Calculated properties

TiSrN2 in P4/nmm, no. 129; DFT-PBE; calculated band gap: 0.84 eV [observed: band gap 1.63 eV (polycrystal, optical absorption edge)]
ScLi3Br6 in C2/m, no. 12; DFT-r2SCAN; formation energy: -1.81 eV per atom